Formula & Space group & System & Method & Remark & Result & lab value \\
\hline
TaNbCN & P3m1 & P substituting for C, 1 in 9 & DFT (PBEsol) & - & electronic DOS in a window of about ±0.4 eV centered on the Fermi energy 0.380 states/eV per atom & - \\
cubic ordered Mg$_{0.75}$Cd$_{0.25}$Te & P$\bar{4}$3m, No. 215 & point defect Te$_{\mathrm{i}}$ (q = 0), 32-atom supercell & HSE06@PBE & - & computed largest gap near E$_{F}$ 2.225 eV; computed HOMO-LUMO gap 2.225 eV & Mg0.75Cd0.25Te (alloy, F-43m): band gap = 2.8 eV (film) \\
β-N$_{4}$Sn$_{3}$ (0001) & P6$_{3}$/m, No. 176 & d$_{slab}$ = 3.5 Å & DFT (PBE) & - & γ$_{surf}$ 0.79 J m⁻² & - \\
wurtzite InN & P63mc & - & HSE06 hybrid DFT & - & computed E$_{g}$ 0.57 eV & band gap = 0.7 eV (approximate) \\
tetragonal CN$_{2}$Zr$_{3}$ (001) & I4/mmm, No. 139 & d$_{slab}$ = 7.0 Å & DFT (PBE) & - & γ$_{surf}$ 1.19 J m⁻² & - \\
rhombohedral Al$_{2}$NP (11$\bar{2}$0) & R3m, No. 160 & d$_{slab}$ = 3.5 Å & PBE+D3(BJ) & - & E$_{vac}$ − E$_{VBM}$ 5.89 eV & - \\
rhombohedral ordered Sc$_{0.6}$In$_{0.4}$N & R$\bar{3}$m, No. 166 & point defect Sn$_{\mathrm{In}}$, substitution level 1/6 & DFT (PBEsol) & - & lattice parameter a 3.226 Å; unit-cell parameter c 39.03 Å; mean distance between the dopant and its 6 nearest neighbours 2.237 Å; atomic volume change ΔΩ/Ω$_{0}$ -0.171 % & - \\
CoPd & P-6m2 & (11-20) surface, 7.9 Å film & DFT (PBEsol) & - & average distance from each atom to its closest neighbor 2.420 Å; film thickness measured between the outermost atomic centers 6.862 Å; closest atom–atom distance 2.305 Å & - \\
Ni2TlS2 & I4/mmm & Mn substituting for Ni, 1 in 10 & DFT (PBEsol) & - & lattice parameter a 3.708 Å; unit-cell parameter c 12.66 Å; mean distance between the dopant and its 4 nearest neighbours 2.181 Å; atomic volume change ΔΩ/Ω$_{0}$ 0.482 % & - \\
monoclinic ordered WS$_{1.5}$Se$_{0.5}$ & Cm, No. 8 & - & rev-vdW-DF2 & - & V/N 18.6 Å³ per atom & - \\
monoclinic O$_{7}$Sc$_{2}$SiTi (010) & Cm, No. 8 & d$_{slab}$ = 4.4 Å & DFT (PBE) & - & CBM depth below vacuum 2.18 eV & - \\
Cs3Bi2AsF18 & P-3 & - & r2SCAN meta-GGA & - & V/N 18.0 Å³ per atom & - \\
PbSO3 & P21/m & - & DFT (PBE) & - & computed E$_{g}$ 3.20 eV & - \\
triclinic ordered Li$_{3}$SbSe$_{1.5}$S$_{1.5}$ & P1, No. 1 & - & DFT (PBEsol) & - & CBM effective mass 0.62 m_e & - \\
Ge3Si2C & Cm & neutral Ge-on-Si antisite (next to 2 C), 36-atom cell, from the pure elements & DFT (PBEsol) & - & energy of formation 0.25 eV & - \\
MoTe2 & - & Sb substituting for Te in a sheet, 1 in 24 & DFT (PBE) & doubtful & work function 4.80 eV & - \\
hexagonal ordered Mg$_{0.5}$Zn$_{0.5}$Se (10$\bar{1}$0) & P6$_{3}$mc, No. 186 & d$_{slab}$ = 10.8 Å & DFT-LDA & - & E$_{vac}$ − E$_{VBM}$ 5.85 eV & - \\
Si-XII & - & point defect Sb$_{\mathrm{Si}}$ (site 2 of 2), substitution level 1/32 & r2SCAN meta-GGA & doubtful & ΔE$_{sub}$ 1.01 eV & - \\
BiSbTe3 & C2/m & sheet, 2 layers & rev-vdW-DF2 & - & E$_{vac}$ − E$_{VBM}$ 5.02 eV & - \\
orthorhombic perovskite O$_{3}$RuSr (100) & - & d$_{slab}$ = 8.2 Å & DFT (PBE) & - & work function 4.57 eV & O3RuSr (perovskite, Pnma): work function = 5.2 eV \\
trigonal C$_{3}$GePb$_{3}$Sn (11$\bar{2}$0) & P3m1, No. 156 & d$_{slab}$ = 9.9 Å & AM05 & doubtful: it includes the strain energy of another functional's geometry & γ$_{surf}$ 0.80 J m⁻² & - \\
rhombohedral indium copper oxide InCu$_{3}$O$_{2}$ (0001) & R$\bar{3}$m, No. 166 & d$_{slab}$ = 13.1 Å & DFT (PBE) & - & E$_{vac}$ − E$_{VBM}$ 4.34 eV & - \\
monoclinic ordered Hf$_{0.75}$Ti$_{0.25}$Se$_{2}$ & P2/m, No. 10 & point defect Hf$_{\mathrm{i}}$ (q = 0), 24-atom supercell, elemental reference states & rev-vdW-DF2 & doubtful: it includes the strain energy of another functional's geometry & energy of formation -1.36 eV & - \\
rhombohedral AlBiO$_{3}$ & - & point defect H$_{\mathrm{i}}$ (q = 0), 40-atom supercell & r2SCAN+D4 & - & computed largest gap near E$_{F}$ 2.873 eV; computed HOMO-LUMO gap 0.000 eV & - \\